How well do first-principles methods describe Tl2AlF5 (Cmcm)?

### Volume
| source | value | notes |
|---|---|---|
| r2SCAN meta-GGA | 18.17 Å³/atom | calculated |
| DFT (PBE) | 19.37 Å³/atom | calculated |
| lab | 19.32 Å³/atom | diffraction |